Simulation summary

At the revPBE level, alpha-quartz silica ((0001) in-plane biaxial strain of -2%) shows a total energy per atom referenced to zero strain of 2.434 meV/atom and a mean in-plane stress (negative in compression) of -1.540 GPa. According to GLLB-SC, ordered Sn0.25Ge0.25Si0.5O2 (P1) (-0.75% strain applied along the [001] axis) (remark: doubtful) has a hole conductivity effective mass (directional harmonic mean) of 3.356 m_0. According to RPBE, SRO (SrRuO3) (I4/mcm) ((001) in-plane biaxial strain of +2%) has a total magnetic moment per atom of 0.4 μ_B/atom. As measured, unstrained SrRuO3 (perovskite) has a saturation moment per atom of 0.32 μB (approximate, ground state). According to GLLB-SC, ordered Mg2Cd0.5Zn0.5As2 (Pm) has a hole conductivity effective mass (directional harmonic mean) of 0.398 m_0. At the PET-OMat-S (machine-learned potential) level, Zr4Al2CN (P-3m1) shows a volume of 17 Å³ per atom. At the PBEsol level, RuAsP (Pmn21) shows a bulk elastic modulus of 187 GPa. At the PBE+U level, Mn4VO8 (C2/m) shows an enthalpy of formation of -2.1 eV atom⁻¹. According to mBJ, paraelectric lithium niobate ((0001) biaxial strain, ε∥ = +3%, ε⊥ = 0) has a computed direct band gap of 3.336 eV. In the lab, unstrained LiNbO3 (R3c) shows a smallest direct gap of 4.12 eV (optical absorption). According to PBEsol, RhCoAs (Pnma) has a total magnetic moment per atom of 0.1 μ_B/atom. At the PBE level, Na3PSe3 (P213) shows an enthalpy of formation of -0.8 eV atom⁻¹. At the PBE level, cesium manganese iodide (CsMnI3) (P63/mmc) shows a maximum local spin moment of 4.325 μ_B. When it is measured, the ordered moment is 3.7 μB (for Mn, at a low temperature, by neutron scattering). At the PBEsol level, Pb2Bi2Te5 (Cm) shows a lattice parameter along the a axis of 14.07 Å, a b-axis lattice constant of 6.317 Å, a lattice parameter c of 9.929 Å, a mass per unit volume of 7.787 g cm⁻³, an average nearest-neighbor distance of 3.067 Å and a conventional unit cell angle β of 134.7 °. In experiments on Pb2Bi2Te5 (Pb2Bi2Se5 type, P-3m1), the density is 8.1 g/cm³ (film, from lattice parameters, electron diffraction). At the MACE-MPA-0 (machine-learned potential) level, HfNiSi4 (R-3m) shows an enthalpy of formation of -0.3 eV atom⁻¹. At the LDA level, disilicon dinitride oxide (Si2N2O) (Cmc21) (-1% strain applied along the [100] axis) shows a hole conductivity effective mass (directional harmonic mean) of 2.278 m_0. According to PET-OMat-S+D3(BJ) (machine-learned potential), WMoS4 (R3m) has a volume of 18 Å³ per atom. According to r²SCAN+rVV10, La2ScAl3O9 (P-3m1) (remark: doubtful: it includes the strain energy of another functional's geometry) has an enthalpy of formation of -3.6 eV atom⁻¹. At the PBE+D3(BJ) level, MgZn2O3 (P3m1) shows a volume of 12 Å³ per atom. At the PBEsol level, Ag9CuIn2Sn4 (Cm) (+2% strain applied along the [100] axis) shows a lattice parameter along the a axis of 10.82 Å, a b-axis lattice constant of 9.570 Å, a lattice parameter c of 5.902 Å, a mass per unit volume of 9.463 g cm⁻³, an average nearest-neighbor distance of 2.851 Å and a shortest Cu nearest-neighbour distance of 2.773 Å. At the PBEsol level, ordered Mg0.5Zn0.5O (Cm) (Cm chemical order, 56% hetero-pairs) shows a volume of 12 Å³ per atom. According to PET-OMat-S (machine-learned potential), Y2Zn17 (R-3m) (+2.4% strain along [0001], no Poisson relaxation) has a total energy per atom referenced to zero strain of 3.925 meV/atom and a uniaxial tensile stress (negative in compression) of 3.122 GPa. According to PBEsol, BaSrHfSnO6 (P42/m) has a computed VBM–CBM gap of 4.0 eV. According to r²SCAN, Hf2TiGeO8 (Cm) ((001) in-plane biaxial strain of +1%) has a lattice parameter along the a axis of 12.66 Å, a b-axis lattice constant of 3.886 Å, a lattice parameter c of 6.684 Å, a mass per unit volume of 6.397 g cm⁻³, an average nearest-neighbor distance of 1.903 Å and a shortest O nearest-neighbour distance of 1.743 Å. At the LDA level, TiMoSe2Te2 (P-6m2) (+0.8% biaxial strain in the (0001) plane) shows a DOS within ~0.2 eV of EF of 0.470 states/eV per atom. According to PBE, Sn (Pm-3m) has a bulk elastic modulus of 46 GPa. In experiments on Sn (I41/amd), the bulk modulus is 52 GPa (commercial purity). According to r²SCAN, Cr3Ge (Pm-3n) ((001) in-plane biaxial strain of +1%) has a DOS within ~0.2 eV of EF of 0.763 states/eV per atom. At the RPBE level, Ca2HfSnO6 (Amm2) (remark: doubtful) shows a hole conductivity effective mass (directional harmonic mean) of 1.681 m_0. At the PBEsol level, Sc4In2GaAlN8 (Cm) shows a shortest N nearest-neighbour distance of 2.096 Å and a longest N bond length in the first coordination shell of 2.341 Å. At the PET-OMat-S (machine-learned potential) level, AuCu5Sn6 (C2/m) ((010) in-plane biaxial strain of +3%) shows a volume of 21 Å³ per atom. According to SevenNet-l3i5 (machine-learned potential), Cs2CuInBr6 (P4/mmm) has a lowest ω_opt(Γ) (< 0 if imaginary) of -91.22 cm-1. At the PBE level, Co2Cu (P-3m1) shows a total magnetic moment per atom of 1.0 μ_B/atom. According to AM05, a sheet of Nb2ReS6 has a DOS within ~0.2 eV of EF of 0.382 states/eV per atom. At the MACE-MPA-0 (machine-learned potential) level, Zn2Sc2O5 (P63/mmc) (-2.25% biaxial strain in the (11-20) plane) shows a total energy per atom referenced to zero strain of 7.476 meV/atom and a mean in-plane stress (negative in compression) of -4.234 GPa.